According to r2SCAN meta-GGA, Pt on the Cu site in SrCu2Si2 (I4/mmm, #139) (1 out of 10) has a unit-cell edge length a of 4.191 Å, a unit-cell parameter c of 9.893 Å, a mean distance between the dopant and its 4 nearest neighbours of 2.433 Å and a lattice volume change on a per-atom basis of 0.781 %.
At the TASK level, a neutral Zn vacancy (site 2 of 3) in MgHgZn3Te5 (Cm, #8) (supercell of 30 atoms) (remark: doubtful) shows a calculated max. energy gap near EF of 1.399 eV.
According to HISS, Co2FeAl (Fm-3m, #225) has a DOS within ~0.4 eV of EF of 0.371 states/eV per atom, a DOS spin polarization near EF of -38.37 % and a maximum local spin moment of 3.223 Bohr magnetons. Experiment gives CoFe0.5Al0.5 (Pm-3m) an ordered moment of 2.68 μB (film, 10 nm, for Fe, 300 K, XMCD sum rules).
According to DFT (PBEsol), a neutral Br vacancy in H4MnO2Br2 (C2/m, #12) (supercell of 36 atoms) (remark: not the ground state) has a total spin magnetic moment of the cell of 19 Bohr magnetons and a maximum local spin moment of 4.108 Bohr magnetons.
At the HSE12s level, Nb2Mo2WAl (Cm) shows a DOS within ~0.4 eV of EF of 0.607 states/eV per atom and an enthalpy of mixing ΔH_mix from the C2/m end members Mo4WAl and Nb4WAl of -6.090 meV/atom.
At the vdW-DF2 level, V5Cu (P2/m, #10) shows a DOS within ~0.4 eV of EF of 1.338 states/eV per atom.
At the DFT-LDA level, a neutral Ir-on-Ca antisite in Ca2IrO4 (Cmmm, #65) (supercell of 28 atoms) shows a DOS within ~0.4 eV of EF of 0.394 states/eV per atom.
According to HISS, a film with its surfaces parallel to the (100) planes of ScHf2Zn9 (film thickness ~8 Å, plane indexed on the ordered lattice, Hg replacing the outermost Zn atoms) has a calculated E_gap of 0.00 eV.
According to optB88-vdW, Pt3PdTe8 (C2/m, #12) has a DOS within ~0.4 eV of EF of 0.376 states/eV per atom.
At the PET-OMAD-S (machine-learned potential) level, a neutral V vacancy in Ta4V3 (P6/mmm) (28-atom cell, V-rich) shows a formation enthalpy of 2.51 eV.
At the r2SCAN+SOC level, a neutral Zn interstitial in Ca2Zn3Ga4Al (P-4m2, #115) (supercell of 30 atoms) shows a DOS within ~0.4 eV of EF of 0.225 states/eV per atom.
At the HISS level, the (110) surface of EuHg (Pm-3m) (5.4 Å film) shows a magnetization M of 3.70 μ_B/atom.